With DFT-HSE06, we obtain for Sr3Er2O5Cl2 in I4/mmm (remark: 4f levels left out) a calculated Eg (direct) of 4.87 eV.
Calculations on K2Nb3Cl9 in C2/m with r2SCAN+rVV10 yield a calculated Eg (direct) of 1.20 eV.
With DFT-HSE06, we obtain for Na2Ca2(CO3)3 in Amm2 a calculated Eg (direct) of 6.74 eV. In experiments on it, the optical gap is 6.05 eV (powder, UV cutoff edge in diffuse reflectance).
Calculations on Ba4TiP4 in P-43n with DFT-HSE06 yield a calculated Eg (direct) of 1.68 eV and a calculated band gap with SOC of 1.66 eV.
With DFT-HSE06, we obtain for Ba4O3H2 in Cmce a calculated Eg (direct) of 4.03 eV.
Calculations on BaIn2Te2Se2 in F222 with DFT-HSE06 yield a calculated Eg (direct) of 2.61 eV.
Calculations on Cu2HgSnTe2S2 in C2 with DFT-HSE06 yield a calculated Eg (direct) of 0.52 eV and a calculated band gap with SOC of 0.43 eV.
With DFT-HSE06, we obtain for Rb2Mn2C12O12·2H2O in P21/c a calculated Eg (direct) of 3.65 eV.
Calculations on CaIn2Se4 in R-3m with DFT-HSE06 yield a calculated Eg (direct) of 0.85 eV and a calculated band gap with SOC of 0.70 eV.
Calculations on cubic ScN with DFT-r2SCAN yield a calculated Eg (direct) of 1.29 eV. In experiments on it, the smallest direct gap is 2.1 eV (rock-salt).
With DFT-HSE06, we obtain for BaYb2O4 in Pnma a calculated Eg (direct) of 4.56 eV.
Calculations on Cu2BeGeS4 in I-42m with DFT-HSE06 yield a calculated Eg (direct) of 1.65 eV and a calculated band gap with SOC of 1.54 eV.
Calculations on AgRhS2 in P2_1/m with DFT-HSE06 yield a calculated Eg (direct) of 1.93 eV.
Calculations on Ba2CuGe2O7 in P-421m with DFT-HSE06 yield a calculated Eg (direct) of 3.98 eV.
With DFT-HSE06, we obtain for alpha-AgGaO2 in R-3m a calculated Eg (direct) of 3.45 eV, a D_calc of 7.23 g/cm³ and a formation energy with respect to competing phases of -36 meV per atom. In the lab, AgGaO2 (Pna21) shows a band gap of 2.2 eV (powder).
Calculations on CdGaPS in R3m with DFT-HSE06 yield a calculated Eg (direct) of 2.10 eV, a calculated band gap with SOC of 2.07 eV, a D_calc of 4.50 g/cm³ and a formation energy with respect to competing phases of 41 meV per atom.